{"formula": "Ti6C", "sg": "Cmmm", "xc": "revTPSS", "theoretical bandgap [eV]": 0.00}
{"formula": "MoTi2NbB4", "sg": "No. 38", "xc": "r2SCAN", "theoretical bandgap [eV]": 0.00}
{"formula": "GaIn2Te3", "sg": "No. 164", "case": "+1% biaxial strain in the (0001) plane", "xc": "r2SCAN", "electronic DOS in a window of about ±0.2 eV centered on the Fermi energy [states/eV per atom]": 0.389, "orientationally averaged unscreened plasma frequency [eV]": 5.038, "basal-plane Drude plasma energy ħω_p [eV]": 5.061, "direction-averaged ρλ [10⁻¹⁶ Ω m²]": 16.80, "bulk resistivity × MFP, basal plane [10⁻¹⁶ Ω m²]": 16.41, "c-axis resistivity–mean free path product [10⁻¹⁶ Ω m²]": 17.63}
{"formula": "In2Al2PAsSb2", "sg": "No. 42", "case": "+2% uniaxial strain along [100], other dimensions held", "xc": "HSE06", "theoretical smallest valence-to-conduction band gap at the same k-point [eV]": 0.911, "E(ε) − E(0) [meV atom⁻¹]": 3.684, "σ (uniaxial, tension positive) [GPa]": 2.081}
{"formula": "NbTa2TiC4", "sg": "No. 25", "xc": "optPBE-vdW", "electronic DOS in a window of about ±0.2 eV centered on the Fermi energy [states/eV per atom]": 0.350}
{"formula": "In6P4SbAs", "sg": "No. 8", "xc": "PBEsol", "remark": "without LO-TO splitting", "highest-frequency Γ mode without LO–TO splitting [cm-1]": 318}
{"formula": "NiCa2", "sg": "No. 140", "xc": "r2SCAN", "c-axis resistivity–mean free path product [10⁻¹⁶ Ω m²]": 15.98}
{"formula": "WO3", "sg": "No. 57", "xc": "PET-OMat-S (machine-learned potential)", "remark": "doubtful", "atomic volume [A^3/atom]": 14.3, "experimental value": "WO3 (P21/c): volume = 13.22 Å³/atom (diffraction)"}
{"formula": "PdZr2N", "sg": "No. 160", "case": "on the lattice of Ti2PdN", "xc": "HSE06", "electronic DOS in a window of about ±0.2 eV centered on the Fermi energy [states/eV per atom]": 0.289, "mean Fermi velocity ⟨vF⟩ [10⁵ m/s]": 5.450}
{"formula": "SrRaSeTe", "sg": "No. 160", "xc": "HSE06", "formation energy from the elements [eV per atom]": -2.03}
{"formula": "Rh5Ti", "sg": "No. 65", "xc": "PBEsol", "electronic DOS in a window of about ±0.2 eV centered on the Fermi energy [states/eV per atom]": 1.071, "Hill-averaged shear modulus GH [GPa]": 149.2, "polycrystalline Young's modulus (Hill) [GPa]": 377.9, "Poisson's ratio from the Hill-averaged bulk and shear moduli": 0.266, "aggregate compressional wave velocity VP [km s⁻¹]": 6.413, "transverse sound velocity vt of the polycrystalline aggregate [km s⁻¹]": 3.620}
{"formula": "Co2RuGeSi2", "sg": "No. 99", "xc": "PBEsol", "remark": "without LO-TO splitting", "highest-frequency Γ mode without LO–TO splitting [cm-1]": 396}